{"formula": "LiHg2InSe2S2", "sg": "C2, monoclinic", "case": "1 + 1 superlattice", "xc": "rSCAN", "electron effective mass [m0]": 0.14}
{"formula": "CsBaSb", "sg": "P4/nmm", "xc": "DFT (LDA)", "remark": "doubtful: it includes the strain energy of another functional's geometry", "formation energy [eV per atom]": -0.87}
{"formula": "Rh3Co", "sg": "Pm-3m", "xc": "DFT-PBEsol", "calculated bandgap [eV]": 0.00}
{"formula": "HfZrNi2Si2Ge2", "sg": "Pm, monoclinic", "case": "2 + 2 superlattice", "xc": "HSE12", "average DOS within approximately ±0.4 eV of the Fermi level [states/eV per atom]": 0.386}
{"formula": "yttrium nickel borocarbide (YNi2B2C)", "sg": "I4/mmm, tetragonal", "xc": "WC", "average DOS within approximately ±0.4 eV of the Fermi level [states/eV per atom]": 0.427}
{"formula": "Ta2Te2Se3S3", "sg": "C2", "case": "2 + 2 superlattice", "xc": "PET-MAD-S 1.6 (machine-learned potential)", "Hill-averaged shear modulus GH [GPa]": 23.50, "modulus of elasticity (Hill average) [GPa]": 56.16, "ν (Hill average)": 0.195, "longitudinal sound speed in the polycrystalline material [km/s]": 3.078, "vt (polycrystal) [km/s]": 1.895, "ΘD (elastic) [K]": 215.5}
{"formula": "Rb2HfF4Br2", "sg": "C2/m", "xc": "DFT-PBEsol", "formation energy [eV per atom]": -2.86}
{"formula": "VNiGe", "sg": "P-6m2", "xc": "DFT (LDA)", "average volume per atom [Å³/atom]": 12.1}
{"formula": "YLuNi4Sb2", "sg": "P-6m2, hexagonal", "case": "1 + 1 superlattice", "xc": "PET-OMat-S (machine-learned potential)", "Hill-averaged shear modulus GH [GPa]": 49.61, "modulus of elasticity (Hill average) [GPa]": 130.0, "maximum phonon frequency at Γ (simulation cell) [1/cm]": 205.9, "ν (Hill average)": 0.310, "longitudinal sound speed in the polycrystalline material [km/s]": 4.499, "vt (polycrystal) [km/s]": 2.361}
{"formula": "CrSCl", "case": "sheet, two layers, turned 180°, Cl over Cr", "xc": "r²SCAN+rVV10", "lattice parameter a [Å]": 3.420, "⟨dNN⟩ [Å]": 2.379, "distance between the outermost atomic planes [Å]": 8.636, "center-to-center interlayer distance [Å]": 5.901}
{"formula": "wurtzite ZnS", "sg": "P63mc", "xc": "HISS", "hole eff. mass (directional harmonic avg.) [m0]": 0.498, "Hill-averaged shear modulus GH [GPa]": 37.28, "modulus of elasticity (Hill average) [GPa]": 97.05, "elastic modulus C11 [GPa]": 134.0, "elastic modulus C12 [GPa]": 60.75, "elastic modulus C13 [GPa]": 46.80, "measured": "hole mass 0.49 m_e (in the basal plane, top), shear modulus 33.3 GPa (single crystal), Young's modulus 87.3 GPa (single crystal), C11 122 GPa (single crystal, ultrasonic), C12 66.3 GPa, C13 50.9 GPa"}
{"formula": "In2N", "sg": "P63mc", "xc": "DFT-r2SCAN", "formation energy [eV per atom]": 0.20}